Computed values

compound & space group & system & functional & remark & result & experiment \\
\hline
Li2O & Fm-3m & -4.5% biaxial strain in the (110) plane & MN15-L & - & calculated E$_{g}$^dir 6.209 eV & - \\
rhombohedral BeCd$_{4}$S$_{2}$Se$_{3}$ & R3m & - & r²SCAN+D3(BJ)-ATM & - & calculated E$_{g}$^dir 1.187 eV & - \\
trigonal PbCd$_{3}$S$_{2}$Te$_{2}$ & P3m1 & - & DFT-HSE06 & - & calculated E$_{g}$^dir 1.128 eV; directionally averaged hole effective mass (harmonic mean) 0.362 m_0 & - \\
trigonal InGa$_{2}$Al$_{3}$As$_{6}$ (indium gallium aluminum arsenide) & P3m1 & (0001) plane strained biaxially by +1.5% & DD-r²SCANH & - & calculated E$_{g}$^dir 1.319 eV & - \\
cubic LiZrRuSb (lithium zirconium ruthenium antimonide) & F-43m & - & DD-r²SCANH & - & calculated E$_{g}$^dir 2.384 eV & - \\
monoclinic KMgCuSe$_{2}$ (potassium magnesium copper selenide) & P2/c & - & DFT-PBEsol & - & calculated E$_{g}$^dir 2.146 eV & - \\
tetragonal ZnHfN$_{2}$ (zinc hafnium nitride) & I-42d & +2.4% (001) biaxial strain, out-of-plane dimension fixed & mTASK & - & calculated E$_{g}$^dir 4.006 eV & - \\
monoclinic ordered AlP$_{0.625}$Sb$_{0.375}$ & Pm & (010) plane strained biaxially by +1.5% & optB86b-vdW & - & calculated E$_{g}$^dir 0.533 eV & - \\
rhombohedral YAuS$_{2}$ (yttrium gold sulfide) & R-3m & - & DD-r²SCANH & - & calculated E$_{g}$^dir 3.921 eV & - \\
Cs4TlI4Cl & I4 & +1.6% uniaxial strain along [100], other dimensions held & DD-RSH-CAM & - & calculated E$_{g}$^dir 6.221 eV & - \\
monoclinic PdSeO$_{3}$ & P2$_{1}$/m & (001) plane strained biaxially by -1.6% & DFT-r2SCAN & - & calculated E$_{g}$^dir 1.538 eV & - \\
rock-salt PbS & - & - & DFT-HSE06 & - & calculated E$_{g}$^dir 0.864 eV & smallest direct gap 0.41 eV (rocksalt, 300 K) \\
trigonal ordered Mg$_{0.25}$Cd$_{0.75}$Se & P3m1 & - & GW (G₀W₀@r²SCAN) & - & calculated E$_{g}$^dir 2.050 eV & - \\
In2Al3As5 & I-4m2 & at 1 GPa & EV93 & - & calculated E$_{g}$^dir 1.521 eV & - \\
KCaCO3F & P-6m2 & - & DFT-HSE06 & - & calculated E$_{g}$^dir 6.109 eV & - \\
LaHO2 & P21/m & - & PBEsol+D3(BJ) & - & calculated E$_{g}$^dir 4.014 eV & - \\
In2GaP2Sb & I-4m2 & at 0.5 GPa & LAK & - & calculated E$_{g}$^dir 0.815 eV & - \\
hexagonal ScInSe$_{2}$ (scandium indium selenide) & P6$_{3}$/mmc & (0001) plane strained biaxially by -1% & DFT-HSE06 & - & calculated E$_{g}$^dir 1.807 eV; E$_{strained}$ − E$_{unstrained}$ 1.440 meV atom⁻¹; ⟨σ$_{∥}$⟩ (tension positive) -0.920 GPa & - \\
tetragonal CaZnO$_{2}$ (calcium zinc oxide) & I4$_{1}$/amd & - & HSE06@PBE & - & calculated E$_{g}$^dir 4.525 eV & - \\
orthorhombic ScVO$_{4}$ (scandium vanadium oxide) & Cmcm & - & DFT-HSE06 & - & calculated E$_{g}$^dir 4.610 eV & ScVO4 (I41/amd): optical gap 3.49 eV (77 K, lowest band of the luminescence excitation spectrum) \\
Cd4SSe3 & I-42m & - & DD-r²SCANH & - & calculated E$_{g}$^dir 1.984 eV & - \\
brookite TiO2 & Pbca & +1.6% uniaxial strain along [001], other dimensions held & r²SCAN+D3(BJ)-ATM & - & calculated E$_{g}$^dir 2.757 eV & unstrained TiO2 (brookite, Pbca): band gap 3.2 eV \\
Mg2AsCl & P4/mmm & - & rSCAN & doubtful: the gap is so narrow that the bands may be crossed or inverted & calculated E$_{g}$^dir 0.437 eV & - \\
tetragonal Rb$_{2}$CaCl$_{2}$I$_{2}$ & I4/mmm & under 4.5 GPa pressure & B3LYP & - & calculated E$_{g}$^dir 5.664 eV & - \\